With PBEsol, we obtain for TiRe2Os3C2 [P-6m2] an average volume per atom of 12.0 Å³ per atom.

With VASP (PBE), we obtain for solute Zr in host Cu (T = 540 °C) an impurity–vacancy binding energy of 0.335 eV, a solute relaxation volume Ω_rel of 12.9 Å³, a solute tracer diffusion activation energy of 1.46 eV and a log10 of the solute diffusion coefficient in cm²/s of -11.11.

Calculations on GaN: the GaN(10−10) surface with 1 Ga and 4 H added, structure 9ca1e5 with our DFT code (PBEsol) yield an E − E_start of -2.29 eV.

With RPBE, we obtain for the (001) facet of YRu2Si2 [I4/mmm] a ΔE_N (RPBE) of 0.14 eV.

With optB86b-vdW, we obtain for Cu2GeI4 [P2/m] a ΔEf of -0.20 eV atom⁻¹.

Calculations on LaCu [Pnma] with r2SCAN yield an average volume per atom of 24.6 Å³ per atom.

Calculations on H_i in SrSnSe2 [Pmn2_1] with r2SCAN, against HSE06's band edges yield a donor CTL below the CB minimum of 0.60 eV, a Hi acceptor level above the VBM of 0.45 eV and an ionization energy of the deepest defect level, measured from the nearer band edge of 0.45 eV.

Calculations on LiOH [P4/nmm] with r2SCAN+rVV10 yield a ΔEf of -1.66 eV atom⁻¹. When LiOH (P4/nmm) is measured, the formation enthalpy is -484.93 kJ/mol (298.15 K).

Calculations on Sn in Al26Ga19In3N48 at +2% strain with HSE (32% exact exchange) yield a formation energy relative to the unstrained binary compounds of 50 meV per cation.

With r2SCAN+rVV10, we obtain for Li4TeI2 [R-3m] a magnetic moment per atom of 0.00 μ_B/atom.

With r2SCAN, we obtain for V2Si2O9 [P3m1] a computed Eg of 3.67 eV.

With r2SCAN, we obtain for O3-NaScO2 [R-3m] an average volume per atom of 11.7 Å³ per atom. When it is measured, the volume is 11.77 Å³/atom (diffraction).